Computed values

Formula; Symmetry; Case; Theory; Remark; Result; experimental value
TiV3C3; R3m, rhombohedral; ε_biax = +3% in the (0001) plane; DFT-r2SCAN; -; relative change in the (0001) interplanar spacing -2.342 %; -
LuPt2Al; Fm-3m, cubic; -; DFT-HSE06; -; atomic volume 17.3 Å3/atom; -
InAlCl6; C2, monoclinic; [100] axis strained uniaxially by +0.5%; r2SCAN+D3(BJ); -; "optical transition energy (median) 10.09 eV; energy relative to the unstrained structure 0.046 meV per atom; uniaxial stress σ (positive in tension) 0.242 GPa"; -
KTaO3; Cmmm; -; SevenNet-0+D3(BJ) (machine-learned potential); -; atomic volume 13.6 Å3/atom; KTaO3 (Pm-3m): volume 12.69 Å³/atom (298 K, diffraction)
Zn3CrO6; R3, rhombohedral; -; DFT-r2SCAN; doubtful: two programs disagree under PBEsol; k (589 nm) 1.264; -
WCl6; R-3; -; MACE-MPA-0+D3(BJ) (machine-learned potential); -; atomic volume 26.7 Å3/atom; volume 25.50 Å³/atom (diffraction)
carbon dioxide; R-3m, rhombohedral; under 0.5 GPa; rVV10; -; calculated band gap E_g 6.28 eV; -
C6H12AgN2O8; P-1, triclinic; under 8 GPa; HSE06+D3(BJ); doubtful: the average over energy may be far from the value at the Fermi level itself, and can even change the other way; mean density of states in a window of roughly ±0.4 eV centred on E_F 0.093 states/eV per atom; -
NbFe6Ir; P4/mmm, tetragonal; -; DFT-PBEsol; -; "theoretical density 10.52 g/cm^3; ⟨d_NN⟩ 2.511 Å; cell parameter a 4.085 Å; length of lattice vector c 5.869 Å; ⟨d⟩ from the Nb site to its 8 NNs 2.522 Å"; -
HgI; I4/mmm; -2% biaxial strain in the (001) plane; HSE06+D3; -; relative change in the (001) interplanar spacing 0.336 %; -
LaAlSe2; Cm; at 1.5 GPa; SCAN+rVV10; -; "strong-absorption onset (α = 10 μm⁻¹) 1.407 eV; reflectance at 589 nm 43.31 %; refractive index at 589 nm 4.026; k (589 nm) 1.774; refractive index at 193 nm 1.982; k (193 nm) 2.219"; -
Sn2TeO6; P-31m; -; r2SCAN+D3(BJ); -; conduction-band effective mass 1.46 m₀; -
D019 Ti3In; -; ε_biax = -1% in the (0001) plane; SOGGA11; -; calculated band gap E_g 0.00 eV; -
Pb2MgSnS4; R-3m, rhombohedral; -; DFT-PBEsol; -; bulk modulus B_0 64 GPa; -
CrCo3Te4; P-43m, cubic; -; MACE-MPA-0 (machine-learned potential); -; atomic volume 22.1 Å3/atom; -
IGZO; R3m, rhombohedral; -; B3LYP; -; calculated band gap E_g 3.28 eV; InGaZnO4 (R-3m): band gap 3.5 eV (single crystal)
WHf2O6; C2; -; DFT-HSE06; doubtful: it includes the strain energy of another functional's geometry; E_form -2.63 eV per atom; -
Cd5SSeTe3; Cm, monoclinic; -; DFT-r2SCAN; -; directionally averaged hole effective mass (harmonic mean) 0.439 m₀; -
Ti2MoAl3; Cmmm, orthorhombic; -; WC; -; mean density of states in a window of roughly ±0.2 eV centred on E_F 0.684 states/eV per atom; -
Tl2TeCl4I2; I4/m; -; PET-OMat-S (machine-learned potential); -; "C44 4.41 GPa; VRH Poisson's ratio 0.298; longitudinal sound speed in the polycrystalline material 1.612 km s⁻¹; isotropic aggregate V_S 0.864 km s⁻¹; Debye temperature Θ_D from the average sound velocity 86.77 K"; -
rutile vanadium dioxide; -; -; TPSS; doubtful: it includes the strain energy of another functional's geometry; E_form -2.36 eV per atom; formation enthalpy -713 kJ/mol, or -2.46 eV/atom (tetragonal)
Ir7Ag; Fm-3m, cubic; -; BEEF-vdW; -; calculated band gap E_g 0.00 eV; -
Sr3MgFe2O9; P-3m1, trigonal; -; DD-RSH-CAM; -; calculated band gap E_g 0.73 eV; -
PtNb2S6; C2/m, monoclinic; ε_biax = +1.2% in the (001) plane; r2SCAN+D3(BJ); -; "mean density of states in a window of roughly ±0.2 eV centred on E_F 0.129 states/eV per atom; energy relative to the unstrained structure 1.907 meV per atom; average in-plane stress (tensile positive) 1.454 GPa"; -